DFT results

ordered GaSb₀.₂₅As₀.₇₅ (Pmc2₁, orthorhombic) / HSE / theoretical band gap: 1.09 eV; vs experiment: GaSb0.25As0.75 (alloy, F-43m): band gap = 1.08 eV (film, 300 K, photoemission)
Hf₃Ta (Fm-3m, cubic) / r²SCAN / theoretical band gap: 0.00 eV
K2PtAs2 (Cmcm) / r2SCAN+rVV10 / theoretical band gap: 0.30 eV
Ca₂ZrTiO₆ (R3, rhombohedral) / r²SCAN / theoretical band gap: 3.79 eV
chalcopyrite copper aluminum ditelluride / r2SCAN+rVV10 / theoretical band gap: 1.70 eV; vs experiment: band gap = 2.06 eV
TlCuBeSe₂ (I-4m2, tetragonal) / HSE / theoretical band gap: 1.15 eV
LaWO4Cl (Pnma) / r2SCAN+rVV10 / theoretical band gap: 3.81 eV
LiBiO3 (R-3) / HSE / theoretical band gap: 2.67 eV; vs experiment: LiBiO3 (Pccn): band gap = 1.63 eV
TmBiS3 (R-3) / HSE (remark: 4f levels left out) / theoretical band gap: 2.44 eV
CrSi2-type niobium digermanide / r²SCAN / theoretical band gap: 0.00 eV; vs experiment: band gap = 0 eV (a metal, no gap)
EuAg5Cd (I-4m2) / r²SCAN / theoretical band gap: 0.00 eV
BaAc3 (Pm-3m) / GGA-PBE / theoretical band gap: 0.00 eV
BaAsS3 (P21/c) / HSE / theoretical band gap: 2.46 eV
Sc₃Hf₅Sb₄ (Amm2, orthorhombic) / r2SCAN+rVV10 / theoretical band gap: 0.00 eV
RbIF₄ (I4/mcm, tetragonal) / HSE / theoretical band gap: 4.54 eV
NaTaO₂ (P6₃/mmc, hexagonal) / DD-r2SCANH with spin-orbit coupling / theoretical band gap: 2.60 eV